First-principles data

At the GGA-PBEsol level, Sr₂IrRuFe₂Pb₄ (C222, No. 21) (remark: without LO-TO splitting) shows a maximum zone-center phonon frequency (no LO-TO splitting) of 194 cm-1.
According to PET-OMat-S (machine-learned potential), Ba₂Mg₄Se₅S (C2, No. 5) has a bulk elastic modulus of 45 GPa.
According to MACE-MPA-0 (machine-learned potential), Ag₂Cu₂InSn (I4mm, No. 107) has a cell volume per atom of 18.8 Å³ per atom.
At the HSE level, Cd₄BeTe₅ (R3m, No. 160) (remark: without LO-TO splitting) shows a maximum zone-center phonon frequency (no LO-TO splitting) of 471 cm-1.
According to HSE, Na₄ZnAs₂ (R-3m, No. 166) has a calculated minimum direct energy gap of 1.331 eV.
According to GGA-PBEsol, ScNb₂Zn₆ (P6/mmm, No. 191) (remark: without LO-TO splitting) has a maximum zone-center phonon frequency (no LO-TO splitting) of 264 cm-1.
According to HSE, AlBP₂ (P3m1, No. 156) ([1-100] axis strained uniaxially by +0.5%) has a calculated energy band gap of 1.18 eV.
According to rev-vdW-DF2, In₂Al₂PAs₃ (P-4m2, No. 115) (+2% (110) biaxial strain) has a lowest ω_opt(Γ) (< 0 if imaginary) of 56.74 cm-1.
According to revM06, ordered Ba₀.₅Sr₀.₅F₂ (P4/nmm, No. 129) (2/2 superlattice) has a calculated energy band gap of 10.28 eV.
Measurements on LuPO4 (I41/amd) find a formation enthalpy of -1956 kJ/mol (powder, 298.15 K, oxide-melt solution calorimetry). According to LDA, zircon-type LuPO4 (I41/amd) has a formation energy of -3.32 eV per atom.
According to rVV10, K₂CN₂ (C2/m, No. 12) has a calculated energy band gap of 2.95 eV.
At the PET-MAD-S 1.6+D3(BJ) (machine-learned potential) level, layered hexagonal MgMoN₂ shows a formation energy of -1.17 eV per atom.